First-principles data

Formula	Symmetry	Case	experiment	Theory	Remark	Calculated band gap [eV]
GeBi2SeTe3	-	nanosheet	-	PW91	doubtful: the gap is so narrow that the bands may be crossed or inverted	0.1
Al2PSb	P-4m2	-	-	HSE06	-	1.3
Mn2CoNi	P4/mmm	-	-	PBE	-	0.0
chalcopyrite zinc germanium phosphide	I-42d	-	band gap = 2.2 eV (chalcopyrite, 298 K)	HSE06@PBE	-	1.9
Cu3GeO4	C2/m	on the lattice of Sn3GeO4	-	PBE+U	-	0.0
LiPtF6	R-3	+1% uniaxial strain along [0001]	-	revTPSS	-	0.0
In2GeSiO7	Cm	-1% biaxial strain in the (001) plane	-	HSE06@PBE	-	4.3
Al3P2As	P3m1	-0.8% biaxial strain in the (0001) plane	-	GW (G₀W₀@LDA)	-	1.8
InAlN2	Pna21	-	Al0.5In0.5N (alloy, wurtzite, P63mc): optical gap = 2.56 eV (film, sputtered on sapphire, degenerate n-type 10^20-10^21 cm-3, Burstein-Moss shifted)	PBE	-	1.5
Ta2NbSe2Te4	Cm	+1.5% uniaxial strain along [001], other dimensions held	-	PBE+D3(BJ)	-	0.0
In2CS	P3m1	+2% biaxial strain in the (0001) plane	-	PBE0	-	1.1
MgZnO2	Pmn21	-3% uniaxial strain along [010]	MgZnO2 (alloy, P63mc): band gap = 4.5 eV (film)	revPBE+D3	-	2.1